Simulation summary

PBEsol run on Pd3Ru2PtSi3 (Amm2), +2% biaxial strain in the (001) plane, other dimensions held finished: average DOS within approximately ±0.2 eV of the Fermi level = 0.562 states/eV per atom, strain energy Es = 14.53 meV per atom, mean in-plane normal stress in the tension-positive convention = 8.377 GPa
PBE run on HfTiSe2Te2, atomically thin sheet, +2% in-plane biaxial strain (remark: doubtful) finished: average DOS within approximately ±0.2 eV of the Fermi level = 0.258 states/eV per atom
SevenNet-l3i5 (machine-learned potential) run on GaAlO3 (R3c, rhombohedral), uniaxially strained by +1.5% along [0001] finished: cell volume per atom = 9.5 Å^3/atom
PBEsol run on Co2MoVP4 (P-6m2, hexagonal) finished: average DOS within approximately ±0.2 eV of the Fermi level = 0.442 states/eV per atom
GFN1-xTB (tight binding) run on γ-CuBr, [111] axis strained by +2%, remaining dimensions unchanged finished: strain energy Es = 2.210 meV per atom, uniaxial stress (tension positive) = 1.439 GPa
rev-vdW-DF2 run on GeBi4Te7 (P-3m1, trigonal), +3% equibiaxial strain in (0001) finished: cell length a = 4.527 Å, c-axis lattice parameter = 23.29 Å, mass density = 7.239 g/cm3, average nearest-neighbor distance = 3.114 Å, shortest center-to-vertex distance in the Ge coordination polyhedron = 3.069 Å, largest Ge–ligand distance in the first coordination shell = 3.069 Å; vs measured: unstrained GeBi4Te7 (P-3m1): a = 4.348, c = 23.92 Å; unstrained GeBi4Te7 (trigonal, P-3m1): density 7.638 g/cm³ (from X-ray cell)
RPBE run on PbCd2S3 (Cc), -2.4% uniaxial strain along [010] finished: orientationally averaged effective hole mass (harmonic average) = 1.224 m_0
HSE06 run on CaAl2ZrO6 (R32, rhombohedral), constrained to the CaAl2TiO6 lattice finished: calculated band gap = 5.39 eV
PET-OMat-S (machine-learned potential) run on rutile HfO2 (remark: without LO-TO splitting) finished: highest phonon wavenumber at q = 0 (without LO–TO splitting) = 775 cm-1; vs measured: HfO2 (monoclinic, P21/c): highest zone-centre phonon 774 cm⁻¹ (highest Raman-active mode, Raman spectroscopy)
PBE run on Mn2Fe3Ni5 (P2/m), +3% biaxial strain in the (001) plane finished: average DOS within approximately ±0.2 eV of the Fermi level = 0.738 states/eV per atom, spin polarisation in the vicinity of the Fermi level = -48.15 %, maximum spin magnetic moment on a single atom = 3.404 μB, strain energy Es = 15.19 meV per atom, mean in-plane normal stress in the tension-positive convention = 6.254 GPa
WC run on B2 PtMn (Pm-3m, cubic) (remark: not the ground state; doubtful) finished: average DOS within approximately ±0.2 eV of the Fermi level = 0.659 states/eV per atom, average Fermi velocity = 4.703 10⁵ m/s, spin polarisation in the vicinity of the Fermi level = -48.53 %
PBEsol run on CdZn2O3 (P3m1, trigonal) finished: compression modulus = 125 GPa
PBEsol run on Ru2RhNi (P3m1) finished: average DOS within approximately ±0.2 eV of the Fermi level = 1.274 states/eV per atom, average Fermi velocity = 3.210 10⁵ m/s
PBE run on WMo3SeTe7 (P3m1), -3% uniaxial strain along [11-20] finished: calculated minimum direct band gap = 0.717 eV
PBEsol run on CoAuTe4 (P21/c, monoclinic), constrained to the CoCuTe4 lattice finished: average DOS within approximately ±0.4 eV of the Fermi level = 0.479 states/eV per atom
PBE run on MgCdTe2 (R3m, rhombohedral) finished: cell volume per atom = 35.3 Å^3/atom
PET-MAD-S 1.6 (machine-learned potential) run on TlGaBi2 (P4/mmm, tetragonal) (remark: doubtful: it relaxed to a cell whose proportions differ from the given one's by over 8%) finished: minimum optical phonon frequency ω_min at the Γ point (imaginary modes negative) = 21.31 cm-1
r2SCAN run on trigonal Te, -2% equibiaxial strain in (0001) finished: calculated minimum direct band gap = 0.396 eV; vs measured: unstrained Te (P3121): band gap 0.33 eV (bulk)
r2SCAN run on GaS, atomically thin sheet, +4.8% in-plane biaxial strain (remark: without LO-TO splitting) finished: highest phonon wavenumber at q = 0 (without LO–TO splitting) = 340 cm-1
PBE0@PBE run on Li8SnO6 (P63cm) finished: calculated minimum direct band gap = 5.025 eV
LDA run on CoAgAl2 (P4/mmm), no spin finished: cell volume per atom = 13.2 Å^3/atom
PET-MAD-S 1.6 (machine-learned potential) run on Nb2AsP (Imm2, orthorhombic) finished: Voigt–Reuss–Hill shear modulus = 93.18 GPa, Young's modulus (Voigt–Reuss–Hill average) = 234.8 GPa
MACE-MPA-0 (machine-learned potential) run on Cd8S4Se3Te (P3m1, trigonal) finished: ΔEf = -0.60 eV atom⁻¹
PBE run on La2ScTiO6 (Fm-3m, cubic), constrained to the La2ScAlO6 lattice finished: average DOS within approximately ±0.2 eV of the Fermi level = 0.417 states/eV per atom